Computed values

According to DFT-r2SCAN, La3BiS2 (space group P-3m1) has a lattice constant a of 4.351 Å, a lattice constant c of 10.62 Å, a density of 6.579 g/cm³, a mean distance to the nearest neighbour of 3.035 Å and a shortest distance between two atoms of 2.993 Å.
According to EV93, the (110) surface of WIr3Co2 (space group C2/m) (10.1 Å thin film) has a density of states within about 0.2 eV of the Fermi level of 1.170 states/eV per atom, a spin polarisation near the Fermi level of -31.68 % and a largest spin moment on one atom of 1.961 μB.
According to DFT-PBEsol, a neutral Zn antisite on the Mg site in Ca5MgZn2 (space group Fmmm) (supercell of 32 atoms) has a density of states within about 0.4 eV of the Fermi level of 0.975 states/eV per atom.
According to DFT-r2SCAN, the (110) surface of Fe2NiGa (space group F-43m) (4.0 Å thin film) has a mean distance to the nearest neighbour of 2.391 Å, a distance between the film's outermost nuclei of 2.435 Å and a shortest distance between two atoms of 2.344 Å.
At the PET-MAD-S 1.6 (machine-learned potential) level, Li2CdGeS4 (space group Fmm2) shows a volume of 21.1 Å³/atom. When Li2CdGeS4 (Pmn21) is measured, the volume is 21.10 Å³/atom (296 K, diffraction).
At the OFR2 level, Co3Pd2Ni3 (space group R3m) shows a calculated band gap of 0.00 eV.
At the DFT-PBEsol level, the (001) surface of antimony trioxide (space group Pccn) (8.1 Å thin film) shows an ionization energy of 5.74 eV.
At the DFT-PBEsol level, Cu3VSeS3 (space group R3m) shows a mean electron mass of 1.60 m_e.
At the DFT-r2SCAN level, hcp gold shows a density of states within about 0.4 eV of the Fermi level of 0.298 states/eV per atom.
According to DFT-HSE06, HfPt7 (space group I4/mmm) has a calculated band gap of 0.00 eV.
According to r2SCAN+D3(BJ), BaPdRhCd (space group Pmn2_1) has a density of states within about 0.4 eV of the Fermi level of 0.594 states/eV per atom.
According to DFT-PBEsol, the (100) surface of MgGa2GeO6 (space group C2/c) (8.3 Å film) has a calculated band gap of 2.56 eV.
At the DFT-HSE06 level, Pb7SnSe3Te5 (space group P1) shows a calculated widest gap near the Fermi level of 0.613 eV and a calculated gap between filled and empty levels of 0.613 eV.
At the SevenNet-0 (machine-learned potential) level, a Ru-on-Pt substitution in L12-ordered Fe3Pt (substitution level 1/8) shows a substitution energy of 0.46 eV.
At the DFT-PBEsol level, Cu4GaFe3S8 (space group C2) (remark: not the ground state; doubtful: it relaxed to a cell whose proportions differ from the given one's by over 8%) shows a density of states within about 0.4 eV of the Fermi level of 0.710 states/eV per atom, a spin polarisation near the Fermi level of -22.52 % and a largest spin moment on one atom of 2.863 μB.
At the SCAN+rVV10 level, a (001) film of FeRh2Al8 (about 11 Å thick (on the ordered crystal's own axes)) (remark: not the ground state; doubtful) shows a spin polarisation near the Fermi level of 4.56 %.
According to SevenNet-l3i5 (machine-learned potential), a neutral Rh vacancy defect (site 2 of 2) in Rh3Pd (space group I4/mmm) (32-atom host supercell, Pd-rich regime) has a defect formation energy of 0.77 eV.
At the DFT-HSE06 level, a Bi-on-Sn substitution in Hf4NiSn (space group P4/mcc) (substitution level 1/4) shows a substitution energy of 0.61 eV.
According to rSCAN, a neutral Fe vacancy defect in Mn3FeSi4 (space group R3) (32-atom supercell, elemental reference states) (remark: doubtful: it includes the strain energy of another functional's geometry) has a defect formation energy of 1.50 eV.
According to DFT-r2SCAN, P substituting for Ge (site 2 of 8) in Sn5Si3Ge8 (space group Pm) (6.25% P) has a calculated gap between filled and empty levels of 0.000 eV.
At the PET-MAD-S 1.6 (machine-learned potential) level, a neutral S vacancy (site 1 of 3) in a sheet of Pt2S3Se (36-atom cell, from the pure elements) shows a defect formation energy of 2.40 eV.
According to RS-DDH, chalcopyrite copper aluminum diselenide (space group I-42d) has a calculated widest gap near the Fermi level of 2.272 eV and a calculated gap between filled and empty levels of 2.272 eV. When it is measured, the band gap is 2.67 eV (295 K).
At the DFT (LDA) level, CaPtH4 (space group Immm) (remark: doubtful: it includes the strain energy of another functional's geometry) shows an energy of formation of -0.60 eV/atom.
At the HSE06+D3(BJ) level, a neutral Ti vacancy defect (site 3 of 3) in Ti3S5Te (space group P3m1) (36-atom supercell, elemental reference states) (remark: doubtful: it includes the strain energy of another functional's geometry) shows a defect formation energy of 4.73 eV.
According to DFT-r2SCAN, ruthenium dioxide (space group C2/m) has a shortest distance between two atoms of 1.909 Å.
At the rMS-RPBEl level, the (10-11) surface of RaSb2O6 (space group P-31m) (11.0 Å thin film) shows an ionization energy of 6.56 eV.
At the DFT-PBEsol level, BaLa3Mg10Si6 (space group I4mm) shows an energy of formation of -0.35 eV/atom.
At the DFT-PBEsol level, the (0001) surface of Rh4Ni (space group R-3m) (10.7 Å film) shows a density of states within about 0.2 eV of the Fermi level of 1.748 states/eV per atom, a spin polarisation near the Fermi level of -11.87 % and a largest spin moment on one atom of 0.511 μB.
At the SevenNet-l3i5 (machine-learned potential) level, Sr2Cu (space group C2/m) (remark: without LO-TO splitting) shows a top optical phonon of 218 cm-1.
At the HISS level, the (100) surface of Y2RhSn (space group P2_1/m) (17.4 Å thin film) shows a calculated band gap of 0.00 eV.
At the DFT-PBEsol level, the (100) surface of Cu8Si (space group I4/mmm) (15.0 Å thin film) shows a work function of 4.42 eV.
According to DFT (LDA), the (10-11) surface of V7Co6 (space group R-3m) (4.0 Å thin film) has a work function of 4.52 eV.